First-principles data

monoclinic tungsten diphosphide, (100)-oriented surface, 11.1 Å film / PET-OMat-S (machine-learned potential) / surface energy: 1.39 J/m2
tetragonal Ti2Nb (space group #139), (001)-oriented surface, 4.4 Å film / HISS (remark: doubtful: it includes the strain energy of another functional's geometry) / surface energy: 1.75 J/m2
monoclinic In2V2O7 (space group #12), (110)-oriented surface, 5.1 Å film / DFT (r2SCAN) (remark: doubtful) / surface energy: 1.03 J/m2
K2ScBiTe4 (space group P2/m), Sn substituting for Bi, 1 in 4 / hybrid DFT (HSE06) / calculated widest gap near the Fermi level: 1.267 eV / calculated gap between filled and empty levels: 0.209 eV / largest spin moment on one atom: 0.169 μB
Mg2Tl (space group P31m) / hybrid DFT (HSE06) / density of states within about 0.4 eV of the Fermi level: 0.304 states/eV per atom
orthorhombic Ba2PtAuAl4 (space group #38), (010)-oriented surface, 4.3 Å film / DFT (r2SCAN) / mean distance to the nearest neighbour: 2.622 Å / distance between the film's outermost nuclei: 5.837 Å / shortest distance between two atoms: 2.454 Å
rhombohedral Mn2SSe2 (space group #166), 2D slab, 1 layer / DFT-LDA / density of states within about 0.2 eV of the Fermi level: 0.826 states/eV per atom / spin polarisation near the Fermi level: 30.05 % / largest spin moment on one atom: 3.045 μB
cubic CsBaIrH6 (space group #216), (110)-oriented surface, 11.7 Å film / rSCAN / electron affinity: 1.24 eV
monoclinic ordered PdSe0.5S1.5 (space group #7), 2D slab, 3 layers / hybrid DFT (HSE06) / calculated band gap: 1.08 eV
tetragonal Hf4Ru3Ir (space group #139) / hybrid DFT (HSE06) (remark: doubtful: it includes the strain energy of another functional's geometry) / formation energy: -1.00 eV/atom
Cd4ZnSSe4 (space group R3m) / HISS / electron effective mass: 0.14 m_e
tetragonal Ca3Mg2Ag (space group #123), (110)-oriented surface, 7.9 Å film / hybrid DFT (HSE06) / work function: 2.88 eV
HfTaSe2Te2 (space group Cm) / GAM (remark: doubtful: it includes the strain energy of another functional's geometry) / formation energy: -0.29 eV/atom
trigonal Ga3Al5N7P (space group #156), cadmium-for-aluminum substitution (site 1 of 5), 1 in 15 / SevenNet-0 (machine-learned potential) / substitution energy: 4.35 eV
tetragonal SrMnRhGe2 (space group #119) / SevenNet-l3i5 (machine-learned potential) / volume: 19.7 Å³/atom
rhombohedral Hf3S2SeTe3 (space group #146), 2D slab, 4 layers / r²SCAN+D3(BJ) / mean distance to the nearest neighbour: 2.666 Å / height between the outermost atoms: 22.64 Å / mean spacing of the layers: 6.440 Å
SnS (space group P4/nmm), (001) surface, 11.8 Å film / DFT-LDA (remark: doubtful: it includes the strain energy of another functional's geometry) / surface energy: 0.22 J/m2
hexagonal YPtSn (space group #189), (10-10)-oriented surface, 6.4 Å film / DFT (PBEsol) / work function: 3.44 eV
MoRh5Ga4 (space group P4/mmm) / hybrid DFT (HSE06) / calculated band gap: 0.00 eV
tetragonal MoRu3Al2 (space group #123), (110)-oriented surface, 4.2 Å film / hybrid DFT (HSE06) / calculated band gap: 0.00 eV
CuGaSe2 (space group I-42m) / DFT (PBEsol) / shear modulus (Hill average): 10.41 GPa / Young's modulus (Hill average): 27.81 GPa / elastic constant C11: 54.28 GPa / elastic constant C12: 44.48 GPa / elastic constant C13: 11.80 GPa / elastic constant C33: 33.52 GPa
hexagonal MnCuGa (space group #187), (11-20)-oriented surface, 6.1 Å film / hybrid DFT (HSE06) / density of states within about 0.2 eV of the Fermi level: 0.242 states/eV per atom / spin polarisation near the Fermi level: 7.76 % / largest spin moment on one atom: 4.198 μB
tetragonal BaPb3Se3S (space group #139) / DFT (PBEsol) / electron effective mass: 0.16 m_e
orthorhombic TaIrSi (space group #62) / r²SCAN+SOC / volume: 14.6 Å³/atom [lab value: volume 14.64 Å³/atom (diffraction)]
tetragonal ordered Sr2Ag3Al0.5Ga0.5Sn4 (space group #121) / PET-OMat-S (machine-learned potential) (remark: doubtful: the cell and its end members may not have kept one structure) / energy of mixing from Sr2Ag3AlSn4 and Sr2Ag3GaSn4 in the P-4m2 structure: 0.307 meV/atom
trigonal SnMoSe3Te (space group #156) / rVV10 / density of states within about 0.4 eV of the Fermi level: 0.324 states/eV per atom
tetragonal ordered Ta0.8Nb0.2 (space group #87), (001)-oriented surface, 11.5 Å film / r²SCAN+SOC (remark: doubtful: it includes the strain energy of another functional's geometry) / surface energy: 2.70 J/m2
TiPt, slab cut parallel to the (110) plane, about 8 Å thick, with Pd for the outermost Pt / hybrid DFT (HSE06) / work function: 4.12 eV
Heusler YCu2In (space group #225), (110)-oriented surface, 9.2 Å film / HISS / calculated band gap: 0.00 eV
monoclinic RhGaSe3 (space group #11), 2D slab, 1 layer / rVV10 / ionization potential: 5.60 eV
cubic K3WS4 (space group #217), (001)-oriented surface, 7.6 Å film / DFT (PBEsol) / work function: 3.20 eV
trigonal BaZrPd2Sb2 (space group #164), (11-20)-oriented surface, 4.6 Å film / hybrid DFT (HSE06) / ionization potential: 4.35 eV